B2 MgAg, -0.75% biaxial strain in the (111) plane by PBEsol -> density of states within about 0.2 eV of the Fermi level 0.284 states/eV per atom, mean Fermi velocity 12.89 10⁵ m/s, energy relative to the unstrained cell 1.164 meV/atom, mean in-plane stress, positive in tension -1.364 GPa
ordered Si1.5Ge0.5C (#156) by AM05 -> density of states within about 0.2 eV of the Fermi level 0.251 states/eV per atom
LaGa2 (#191), +1.5% biaxial strain in the (0001) plane by AM05 -> density of states within about 0.2 eV of the Fermi level 0.559 states/eV per atom, mean Fermi velocity 4.555 10⁵ m/s, energy relative to the unstrained cell 5.319 meV/atom, mean in-plane stress, positive in tension 2.543 GPa
ZrNb3C4 (#166), +2% biaxial strain in the (0001) plane by LDA -> density of states within about 0.2 eV of the Fermi level 0.340 states/eV per atom
CuGeSb2S5 (#156), +0.5% biaxial strain in the (0001) plane by r²SCAN -> density of states within about 0.2 eV of the Fermi level 0.467 states/eV per atom
ZrTiBr3Cl3 (#157) by vdW-DF-C09 -> density of states within about 0.2 eV of the Fermi level 0.495 states/eV per atom, spin polarisation near the Fermi level 77.46 %, largest spin moment on one atom 0.341 μB
NiFe (#221) by r²SCAN -> density of states within about 0.2 eV of the Fermi level 1.203 states/eV per atom, mean Fermi velocity 3.377 10⁵ m/s, spin polarisation near the Fermi level -78.32 %, largest spin moment on one atom 2.985 μB [measured: NiFe (alloy, Fm-3m): ordered moment 2.6 μB (for Fe, neutron diffuse scattering)]
ZrTi3NbN5 (#107) by LDA -> density of states within about 0.2 eV of the Fermi level 0.408 states/eV per atom
La2ScTiO6 (#6), on the lattice of La2LuScO6 by PBE -> density of states within about 0.2 eV of the Fermi level 0.283 states/eV per atom, spin polarisation near the Fermi level 92.44 %, largest spin moment on one atom 0.618 μB
Zr2FeBiTe2 (#115) by r²SCAN -> density of states within about 0.2 eV of the Fermi level 0.519 states/eV per atom, spin polarisation near the Fermi level -10.10 %, largest spin moment on one atom 2.800 μB
Ir by PBE -> density of states within about 0.2 eV of the Fermi level 0.950 states/eV per atom, mean Fermi velocity 7.654 10⁵ m/s
ordered W0.8Mo0.2N (#187) by LDA (VWN) -> density of states within about 0.2 eV of the Fermi level 0.535 states/eV per atom
Ru4Pt (#139) by r²SCAN+rVV10 -> density of states within about 0.2 eV of the Fermi level 0.925 states/eV per atom
ZrSnTe4, sheet, +3.2% biaxial strain in its plane by LDA (remark: doubtful) -> density of states within about 0.2 eV of the Fermi level 0.373 states/eV per atom
Pb2TiTaO6 (P4/mmm), at 12 GPa by LAK -> density of states within about 0.2 eV of the Fermi level 0.266 states/eV per atom
TaZrCN (#160), on the lattice of TaNbCN by rSCAN -> density of states within about 0.2 eV of the Fermi level 0.268 states/eV per atom, mean Fermi velocity 8.329 10⁵ m/s